## α-TcCl$_{3}$
rVV10 results
formation energy: -0.91 eV/atom

## tetragonal PtF$_{4}$ (I4$_{1}$md, no. 109)
BLYP results
formation energy: -1.47 eV/atom
experiment: PtF4 (Fdd2): formation enthalpy -681.2 kJ/mol, or -1.412 eV per atom (at 298 K, by solution calorimetry)

## monoclinic MnAsS$_{4}$ (C2/m, no. 12)
PET-OMat-S (machine-learned potential) results
remark: doubtful: it includes the strain energy of another functional's geometry
formation energy: -0.31 eV/atom

## orthorhombic Cu$_{5}$Pd$_{3}$ (Cmmm, no. 65)
OFR2 results
remark: doubtful: it includes the strain energy of another functional's geometry
formation energy: -0.09 eV/atom